Calculated properties

Crystal; Space group; Case; Functional; Result; experiment
MgH2OCl2; Pnma; -; DFT-HSE06; computed minimum direct energy gap 6.930 eV; -
beta-AgAlO2(100); -; 8.0 Å thick; HISS+SOC; computed minimum direct energy gap 3.392 eV; -
Cs2RuO2Cl4; I4/mmm; (100) surface, 10.9 Å film; HISS+SOC; computed minimum direct energy gap 3.542 eV; -
WMoS4; #8; -; GLLB-SC; computed minimum direct energy gap 2.018 eV; WMoS4 (alloy, P63/mmc): smallest direct gap = 1.85 eV (photoluminescence)
InI2; -; (001) film, about 11 Å thick, with Br for the outermost I; HSE12; computed minimum direct energy gap 2.968 eV; -
In4GaN5; #44; -; HSEsol; "computed minimum direct energy gap 0.754 eV; hole effective mass (harmonic mean over directions) 0.199 m₀"; Ga0.2In0.8N (alloy, P63mc): band gap = 0.98 eV (film, 10 K, photoluminescence)
MgPb4Se5; C2/m; -; DFT-r2SCAN; computed minimum direct energy gap 1.182 eV; -
LaPtBi; P63mc; (11-20) surface, 4.7 Å film; r2SCAN+SOC; computed minimum direct energy gap 0.385 eV; -
MgCdZnTe3; Imm2; (010) surface, 6.7 Å film; DFT-PBEsol; computed minimum direct energy gap 1.766 eV; -
PbZnSeTe; #156; two-dimensional structure, 3-layer; HSE06+D3; "computed minimum direct energy gap 1.059 eV; hole effective mass (harmonic mean over directions) 1.045 m₀"; -
Cs3F2Cl; #164; -; r2SCAN+D4; computed minimum direct energy gap 5.607 eV; -
YGaF6(001); #225; 4.1 Å thick; HISS; computed minimum direct energy gap 7.471 eV; -
PbAl2ZrO6; P-3m1; -; DFT-HSE06; computed minimum direct energy gap 2.454 eV; -
Cs2Se; -; thin film exposing the (010) face, t ≈ 10 Å, outermost Cs atoms replaced with Rb; DFT-HSE06; computed minimum direct energy gap 2.616 eV; -
KHgTlTe; #216; -; vdW-DF-cx; computed minimum direct energy gap 1.324 eV; -
Ga2Al5N7; C2/m; -; SCAN+rVV10; computed minimum direct energy gap 3.827 eV; -